[LDA] Ga2TeSe, 2D sheet (remark: doubtful): electron affinity = 3.93 eV
[LDA] MoNbS4 in P-3m1, neutral S-on-Mo antisite, 36-atom cell (remark: doubtful): density of states within about 0.4 eV of the Fermi level = 0.460 states/eV per atom
[LDA] SnBiSbTe4 in R3m (remark: doubtful: the gap is so narrow that the bands may be crossed or inverted): theoretical band gap = 0.08 eV
[r2SCAN] W3TaSi8 in P4/mmm, neutral Si monovacancy (next to 5 Si, 2 Ta and 3 W), 24-atom cell: density of states within about 0.4 eV of the Fermi level = 0.341 states/eV per atom
[PBEsol] titanium monoboride(001) surface in Pnma, 6.8 Å film: mean distance to the nearest neighbour = 2.001 Å, distance between the film's outermost nuclei = 5.658 Å, shortest distance between two atoms = 1.722 Å
[PET-OMat-S (machine-learned potential)] ZrGa3 in I4/mmm: formation energy = -0.48 eV per atom
[PET-OMAD-S (machine-learned potential)] MnP-type platinum monosilicide, neutral Pt self-interstitial, 32-atom cell, Si-rich: formation energy = 3.42 eV
[PBEsol] PtPdNi2Si2Ge2 in Pm: mean distance from Si to its 8 nearest neighbours = 2.546 Å, mean distance from Ge to its 8 nearest neighbours = 2.565 Å
[r2SCAN] SnGe4C(11-20) surface in P3m1, 5.8 Å film (remark: doubtful: it includes the strain energy of another functional's geometry): surface energy = 0.35 J/m²
[r2SCANh] chromium orthoborate in R-3c: theoretical widest gap near the Fermi level = 3.849 eV, theoretical gap between filled and empty levels = 3.849 eV, largest spin moment on one atom = 2.480 μB
[optB88-vdW] BiFeSbTe4 in R3m, 2D sheet, 2 layers: theoretical band gap = 0.00 eV
[r2SCAN] rutile titanium(IV) oxide(100) surface, 13.9 Å film: ionization energy = 7.98 eV; vs measured: TiO2 (P42/mnm): ionisation energy 7.57 eV (single crystal, (001) face, UPS work function plus XPS valence-band edge)
[PBE] WGeSi, (110) thin film, about 12 Å thick, with C for the outermost Ge: density of states within about 0.2 eV of the Fermi level = 0.488 states/eV per atom
[PBEsol] Al6SbP2As3 in P31m: mean electronic relative permittivity = 9.730, long-wavelength refractive index (mean over directions) = 3.119
[r2SCAN] ilmenite-type zinc metatitanate, vanadium dopant on a Ti site, 1 in 8: theoretical widest gap near the Fermi level = 2.275 eV, theoretical gap between filled and empty levels = 0.000 eV; vs measured: undoped ZnTiO3 (R-3): band gap 3.06 eV
[AM05] LaPd2Sb2 in P4/nmm, neutral O interstitial, 30-atom cell: density of states within about 0.4 eV of the Fermi level = 0.422 states/eV per atom
[PBE] ZnCdSSe in Pmm2, Mn dopant on a Zn site, under +0.75% of biaxial strain in the (100) plane ({100} on the underlying tetragonal axes), 1 in 8: theoretical widest gap near the Fermi level = 0.819 eV, theoretical gap between filled and empty levels = 0.819 eV; vs measured: Cd0.5Zn0.5S0.5Se0.5 (wurtzite, P63mc): band gap 2.45 eV (film, 300 K, optical transmission)
[LDA] hafnium(IV) sulfide in P63/mmc, 2D sheet, 2 layers: theoretical band gap = 0.50 eV; vs measured: bulk HfS2 (CdI2-type layered hexagonal, P-3m1): band gap 2.01 eV (single crystal, 300 K, optical absorption)
[PET-OMat-S (machine-learned potential)] Sn2Si7C in P1, neutral Sn vacancy (site 2 of 2), 30-atom cell, from the pure elements: formation energy = 1.20 eV
[LDA] 4H-SnS2 in P63mc (remark: doubtful: it includes the strain energy of another functional's geometry): formation energy = -0.51 eV per atom; vs measured: SnS2 (P-3m1): formation enthalpy -167.4 kJ/mol (298 K)
[PBE+D3(BJ)] indium metal(001) surface in Cmce, 10.1 Å film: theoretical band gap = 0.00 eV; vs measured: bulk In (I4/mmm): band gap 0 eV (a metal, no gap)
[PBE+D3(BJ)] InAl4P5 in R3m: electron effective mass = 0.34 electron masses
[PBEsol] CsRbSiBrI5 in Imm2, (010) surface, 4.0 Å film: mean distance to the nearest neighbour = 2.839 Å, distance between the film's outermost nuclei = 3.833 Å, shortest distance between two atoms = 2.410 Å
[PBE+D3(BJ)] TiSSe in P3m1, sheet, 2 layers: density of states within about 0.2 eV of the Fermi level = 0.244 states/eV per atom
[PW91] Bi2Sb2S3Te3, Pb dopant on a Sb site (site 1 of 2) in a sheet, 1 in 4 (remark: doubtful): net spin moment of the cell = 0.330 μB, largest spin moment on one atom = 0.072 μB
[PBEsol] Ni2CoSi6 in Fmmm: theoretical band gap = 0.00 eV
[HSE06@PBE] GeSiC2 in P63mc, neutral O interstitial, 32-atom cell: theoretical widest gap near the Fermi level = 2.699 eV, theoretical gap between filled and empty levels = 2.699 eV
[optB86b-vdW] molybdenum sulfoselenide in C2/m, 2D sheet, 1 layer (remark: doubtful: it includes the strain energy of another functional's geometry): formation energy = -0.80 eV per atom
[PBE] Ge3Si3N8 in P-6, Sb dopant on a Ge site, 11.1% Sb: lattice constant a = 7.956 Å, lattice constant c = 3.042 Å, mean distance from the doped site to its 4 nearest neighbours = 2.063 Å, change in volume per atom = 2.208 %
[SevenNet-l3i5 (machine-learned potential)] Bi4O4TeSe in Cmmm: volume = 20.0 Å³ per atom
[PBE] columbium(110) surface, 14.0 Å film: density of states within about 0.2 eV of the Fermi level = 1.436 states/eV per atom
[LDA] Sn2CGe(11-20) surface in P3m1, 5.9 Å film: surface energy = 0.55 J/m²